Calculated properties

Crystal; Symmetry; System; Theory; Remark; Result; expt.
monoclinic arsenic trisulfide; C2/m; -; PBE+D3(BJ); -; average first-shell bond length around the S site 2.572 Å; -
CdCrSe2; R3m; -; revPBE; -; "D(E) averaged from about 0.2 eV below to about 0.2 eV above EF 0.524 states/eV per atom; ⟨vF⟩ 2.958 10⁵ m/s; spin polarization P close to the Fermi level 100 %; largest atomic spin magnetic moment 3.381 μ_B"; -
tetragonal perovskite barium titanate; -; -; B3LYP; -; calculated lowest direct bandgap 3.914 eV; smallest direct gap = 3.05 eV (tetragonal, single crystal, 298 K, from k^2 extrapolation, optical absorption edge)
δ′-niobium nitride; P6₃/mmc; -; LDA (VWN); -; "D(E) averaged from about 0.2 eV below to about 0.2 eV above EF 0.202 states/eV per atom; ⟨vF⟩ 4.743 10⁵ m/s"; -
trigonal Mo₂SSe₂Te; P3m1; ε_biax = -0.75% in the (0001) plane; PBE+D3(BJ); -; "cell length a 3.273 Å; cell parameter along the c axis 12.82 Å; mass density 7.110 g/cm3; average nearest-neighbor distance ⟨dNN⟩ 2.516 Å; distance from sulfur to the closest atom in its first coordination shell 2.407 Å; distance from sulfur to the furthest atom in its first coordination sphere 2.407 Å"; -
TaMo; R-3m; +1.5% biaxial strain in the (0001) plane; PET-OMAD-S (machine-learned potential); -; average volume per atom 16.6 Å³/atom; -
rhombohedral AlBi₂FeO₆; R3; +1% [0001] uniaxial strain; PW91; -; largest atomic spin magnetic moment 3.886 μ_B; -
SnSiGe2; Cm; -3% biaxial strain in the (100) plane, other dimensions held; PBEsol; -; "average nearest-neighbor distance ⟨dNN⟩ 2.436 Å; distance from tin to the closest atom in its first coordination shell 2.532 Å; distance from tin to the furthest atom in its first coordination sphere 2.610 Å"; -
orthorhombic CoCs₂Se₂; Ibam; -; PET-OMat-S (machine-learned potential); not the ground state; average volume per atom 35.8 Å³/atom; -
tetragonal Al₄Co₂IrNi; P4/mmm; -; PET-OMat-S (machine-learned potential); -; average volume per atom 12.3 Å³/atom; -
MoS₆TiW; -; two-dimensional crystal, uniaxial ΔL/L0 = -0.5% along the in-plane direction orthogonal to a shortest lattice vector; PBE; -; calculated band gap Eg 0.34 eV; -
trigonal Mo₂SSeTe₂; P3m1; -; PBE+D3(BJ); -; average volume per atom 21.1 Å³/atom; -
SeTe₃W₂; -; two-dimensional crystal, uniaxial ΔL/L0 = +3% along the in-plane direction orthogonal to a shortest lattice vector; PBE; -; wavenumber of the lowest-lying optical phonon at the Brillouin zone centre (negative if imaginary) 69.98 cm^-1; -
trigonal Bi₃GeSbTe₇; P3m1; [11-20] axis strained by +2.4%, remaining dimensions unchanged; rev-vdW-DF2; -; "strain energy Es 4.077 meV atom⁻¹; tension-positive uniaxial stress 1.664 GPa"; -
monoclinic HfO₅Ti₂; Cm; ε_biax = +2.4% in the (001) plane; r2SCAN; -; "D(E) averaged from about 0.4 eV below to about 0.4 eV above EF 0.404 states/eV per atom; strain energy Es 14.49 meV atom⁻¹; average in-plane stress (σxx + σyy)/2 (tensile > 0) 7.677 GPa"; -
cubic perovskite potassium niobate; -; at 6 GPa; PBEsol; -; maximum zone-centre vibrational frequency of the computational cell 923.8 cm^-1; -
BaSrTi2O6; I4mm; +3% shear strain between [001] and [100]; PBEsol; -; calculated lowest direct bandgap 2.080 eV; BaSrTi2O6 (alloy, Pm-3m): smallest direct gap = 3.96 eV (film, optical transmittance)
orthorhombic lead selenide; Cmcm; in the PbS lattice; rev-vdW-DF2; -; conduction-band effective mass 0.16 m_0; unstrained PbSe (Fm-3m): electron mass = 0.07 m_e (300 K)
indium monosulfide; -; two-dimensional crystal, uniaxial ΔL/L0 = +0.8% along the in-plane direction orthogonal to a shortest lattice vector; PBE; -; VBM depth below vacuum 6.34 eV; -
hexagonal MoTe₄W; P-6m2; -1.6% [1-100] uniaxial strain; vdW-DF-cx; -; average volume per atom 24.9 Å³/atom; -
cubic NNi₃V; Pm-3m; -; PBEsol; -; magnetic moment per atom 0.52 Bohr magnetons per atom; -
rhombohedral Pd₄Pt; R-3m; +2% [0001] uniaxial strain; EAM (force field); -; "strain energy Es 3.376 meV atom⁻¹; tension-positive uniaxial stress 3.614 GPa"; -
orthorhombic LaLuO₇Zr₂; Imma; -; PBE; doubtful: it includes the strain energy of another functional's geometry; enthalpy of formation -3.43 eV per atom; -
Zr2NO; R-3m; -; revTPSS; -; "D(E) averaged from about 0.2 eV below to about 0.2 eV above EF 0.390 states/eV per atom; ⟨vF⟩ 7.284 10⁵ m/s"; -
cubic PtSiV; F-43m; in the VNiSi lattice; PBEsol; -; magnetic moment per atom 0.24 Bohr magnetons per atom; -
orthorhombic Al₄As₂PSb; Pmm2; -; HSE06; -; calculated band gap Eg 1.35 eV; -
tetragonal AlLa₂MnO₆; P4/mmm; at 8 GPa; PBEsol; -; ΔV/V0 -3.629 %; -
trigonal Al₆As₅Sb; P3m1; -; LDA; -; conduction-band effective mass 0.32 m_0; -
trigonal S₄Se₂Sn₃; P-3m1; ε_biax = -0.75% in the (0001) plane; PBE+D3(BJ); -; conduction-band effective mass 0.36 m_0; -
tetragonal Hf₂O₆SnSr; P4/mmm; at 3 GPa; PBE; without LO-TO splitting; maximum zone-center phonon frequency (no LO-TO splitting) 785 cm^-1; -
c-hafnium oxide; -; -; HSE06+SOC; -; calculated lowest direct bandgap 5.480 eV; HfO2 (monoclinic, P21/c): smallest direct gap = 5.61 eV (powder, 300 K, diffuse reflectance)
CdZnSeTe; R3m; +1.5% uniaxial strain along [1-100]; PBEsol; -; "strain energy Es 0.980 meV atom⁻¹; tension-positive uniaxial stress 0.834 GPa"; -